{"formula": "Y2O3", "sg": "P21/m", "xc": "DFT (PBEsol)", "calculated energy gap [eV]": 2.8, "observed": "Y2O3 (Ia-3): band gap 5.6 eV (approximate)"}
{"formula": "Al8Fe4Lu", "sg": "#139", "case": "at 4 GPa", "xc": "DFT (PBEsol)", "magnetic moment per atom [μB per atom]": 0.3}
{"formula": "Sb2RuCoO6", "sg": "P4mm", "xc": "LDA+U", "magnetic moment per atom [μB per atom]": 0.3}
{"formula": "CuIn2O4", "sg": "#227", "xc": "DFT (PBE)", "volume per atom [A^3/atom]": 13, "observed": "CuIn2O4 (I4/mmm): volume 13.51 Å³/atom (diffraction)"}